- MoO$_3$ [Cmcm], [100] axis strained uniaxially by -2%: DFT-r2SCAN theoretical band gap E$_g$ 0.31 eV; vs measured: unstrained MoO3 (Pnma): optical gap 3.05 eV
- ZrSSe [Cm], in the unit cell of MoSSe: HSE06+D3(BJ) theoretical band gap E$_g$ 0.00 eV; vs measured: unstrained ZrSSe (alloy, P-3m1): band gap 1.32 eV (optical absorption)
- AlIr$_2$Mn [P4/mmm]: vdW-DF2 theoretical band gap E$_g$ 0.00 eV
- FeRuSrO$_6$ [P$\bar{3}$1c], (0001) plane strained biaxially by -3%: DFT-r2SCAN theoretical band gap E$_g$ 0.41 eV
- C3HClO3 [P21/c]: DD-r²SCANH theoretical band gap E$_g$ 8.11 eV
- KCaNb2O6 [Cmmm], +3% shear strain between [010] and [001]: DFT-r2SCAN theoretical band gap E$_g$ 0.00 eV
- In$_2$O$_3$ [Cmc2$_1$]: DFT-r2SCAN theoretical band gap E$_g$ 1.68 eV; vs measured: In2O3 (bixbyite, Ia-3): band gap 2.9 eV (direct)
- Co$_2$RuTa [I4/mmm], (001) plane strained biaxially by -1.6%: DFT (LDA) theoretical band gap E$_g$ 0.00 eV
- Zn$_3$CdO$_4$ [R$\bar{3}$m], (0001) plane strained biaxially by +1%: DFT-HSE06 theoretical band gap E$_g$ 1.85 eV; vs measured: Zn3CdO4 (alloy, P63mc): band gap 2.46 eV (film, near-band-edge luminescence)
- GaIn$_3$PAs$_3$ [P3m1]: PBEsol+D3(BJ) theoretical band gap E$_g$ 0.00 eV
- HfGa$_2$BaO$_6$ [P4/mmm]: r²SCAN0 theoretical band gap E$_g$ 4.19 eV
- WSSe [P3m1], (0001) plane strained biaxially by +1.5%: HSE06+D3 theoretical band gap E$_g$ 0.80 eV; vs measured: WSSe (R3m): optical gap 1.77 eV (film, 1 layer, 295 K, micro-photoluminescence peak)
- In4GaSb5 [I-4], +6.75% shear strain between [001] and [100]: optB88-vdW theoretical band gap E$_g$ 0.00 eV; vs measured: unstrained Ga0.2In0.8Sb (alloy, F-43m): band gap 0.23 eV (polycrystal, 300 K, electrical and optical)
- BeCd$_2$Mg$_3$Se$_6$ [P3m1]: DFT-HSE06 theoretical band gap E$_g$ 2.30 eV
- CoGe$_2$ [P4$_2$/mnm], +3% biaxial strain parallel to (001), zero out-of-plane strain: DFT-HSE06 theoretical band gap E$_g$ 0.00 eV; vs measured: unstrained CoGe2 (phase not stated): band gap 0 eV (metallic, no gap)
- Ruddlesden-Popper TiSr$_2$O$_4$ [I4/mmm], (001) plane strained biaxially by +0.5%: vdW-DF-cx theoretical band gap E$_g$ 1.97 eV; vs measured: unstrained TiSr2O4 (I4/mmm): band gap 3.52 eV (powder, 295 K, diffuse reflectance)